First-principles data

Sc2Au2ZnCu (I4/mmm) by HISS -> mean atomic volume 17 Å³/atom
Ga1 Li2 Se4 Tl1 (I-4) by GGA-PBEsol (remark: without LO-TO splitting) -> highest phonon wavenumber at q = 0 (without LO–TO splitting) 367 cm-1
Be1 Br4 Cu2 (I-42m) by GGA-PBEsol -> effective mass of electrons 0.25 mₑ
CoPt3 (I4/mmm) by r²SCAN -> electronic DOS in a window of about ±0.2 eV centered on the Fermi energy 1.011 states/eV per atom, average Fermi velocity 3.210 10⁵ m/s, spin polarization near E_F -30.39 %, highest spin moment of any atom 2.207 μB [experiment: CoPt3 (Pm-3m): ordered moment = 1.64 μB (for Co, polarized neutron diffraction)]
Mg1 P4 W1 Zn2 (I-42m) by LDA -> mean atomic volume 21 Å³/atom
F6 In2 Mn1 Zn1 (Fm-3m), +2% biaxial strain in the (110) plane by PBEsol+DMFT -> maximum dynamically screened moment of a d shell in the paramagnetic state 4.916 μB, instantaneous d-shell moment (maximum over sites) 4.924 μB
Cu1 Ir1 W1 (P4/nmm), on the lattice of RuIrCu by OFR2 -> electronic DOS in a window of about ±0.2 eV centered on the Fermi energy 0.646 states/eV per atom
Al3Ru2 (P-3m1), on the lattice of Al3Ni2 by r²SCAN (remark: without LO-TO splitting) -> highest phonon wavenumber at q = 0 (without LO–TO splitting) 459 cm-1